DFT results

SevenNet-l3i5 (machine-learned potential) run on monoclinic ZnSe2O5 (space group No. 15) finished: cell volume per atom = 14.2 Å³/atom
BKS (force field) run on hexagonal SiO2 (space group No. 180), at 4 GPa finished: cell volume per atom = 13.5 Å³/atom [lab value: SiO2 (P6222) at ambient pressure: volume 13.23 Å³/atom (diffraction)]
DFT (LDA) run on Cu finished: cell volume per atom = 10.9 Å³/atom [lab value: volume 11.83 Å³/atom (diffraction)]
DFT-r2SCAN run on rhombohedral LiHTa2O6 (space group No. 146), at 5 GPa finished: cell volume per atom = 9.4 Å³/atom
MACE-MPA-0 (machine-learned potential) run on rhombohedral CoV2RuO6 (space group No. 146), +2% biaxial strain in the (0001) plane finished: cell volume per atom = 10.7 Å³/atom
DFT-PBEsol run on trigonal SbAl2P3 (space group No. 156) finished: cell volume per atom = 23.3 Å³/atom
Tersoff (force field) run on SC16 GaAs (space group Pa-3), -3% biaxial strain in the (111) plane finished: cell volume per atom = 20.2 Å³/atom [lab value: unstrained GaAs (F-43m): volume 22.59 Å³/atom (diffraction)]
PET-MAD-S 1.6 (machine-learned potential) run on SrPbZrTiO6 (space group Pmm2), +3% uniaxial strain along [001] finished: cell volume per atom = 13.7 Å³/atom
PBE+U run on monoclinic Cd2CoReO6 (space group No. 14) finished: cell volume per atom = 11.8 Å³/atom
PET-OMat-S (machine-learned potential) run on tetragonal SrPbTi2S6 (space group No. 123) finished: cell volume per atom = 21.8 Å³/atom
DFT-r2SCAN run on cubic BaTaO3 (space group No. 221) finished: cell volume per atom = 13.7 Å³/atom
DFT-PBE run on orthorhombic ZrSi2O6 (space group No. 21), at 12 GPa (remark: doubtful) finished: cell volume per atom = 14.2 Å³/atom
PET-MAD-S 1.6 (machine-learned potential) run on CaF2-type NiSi2 finished: cell volume per atom = 12.9 Å³/atom [lab value: volume 13.17 Å³/atom (diffraction)]
WC run on monoclinic Ti2PtPdSi4 (space group No. 6) finished: cell volume per atom = 15.3 Å³/atom
r2SCAN+rVV10 run on trigonal GeScSb3S7 (space group No. 156), -2% uniaxial strain along [0001] finished: cell volume per atom = 22.6 Å³/atom
DFT-PBEsol run on orthorhombic InGaPAs (space group No. 25) finished: cell volume per atom = 24.0 Å³/atom
CHGNet 0.3.0 (machine-learned potential) run on cubic CsSrBr3 (space group Pm-3m) finished: cell volume per atom = 44.4 Å³/atom
PBE+D3(BJ) run on Al2AsSb (space group P-4m2), -1% uniaxial strain along [110] finished: cell volume per atom = 25.8 Å³/atom
PET-MAD-S 1.6 (machine-learned potential) run on hexagonal IrCuAl6 (space group No. 187), at 5 GPa finished: cell volume per atom = 14.7 Å³/atom
PET-OMAD-S (machine-learned potential) run on monoclinic AlBN2 (space group No. 8) finished: cell volume per atom = 8.7 Å³/atom
PET-OMat-S (machine-learned potential) run on tetragonal CoFe (space group No. 123) finished: cell volume per atom = 11.3 Å³/atom [lab value: CoFe (Pm-3m): volume 11.66 Å³/atom (diffraction)]
rigid-ion Morse (force field) run on orthorhombic Mg2ZnO3 (space group No. 71), -1.6% biaxial strain in the (010) plane finished: cell volume per atom = 9.2 Å³/atom
DFT-PBE run on beta-Sn3N4 (space group P63/m), -1.5% uniaxial strain along [11-20] finished: cell volume per atom = 17.1 Å³/atom
PET-OMat-S (machine-learned potential) run on orthorhombic YGaN2 (space group No. 26) finished: cell volume per atom = 14.8 Å³/atom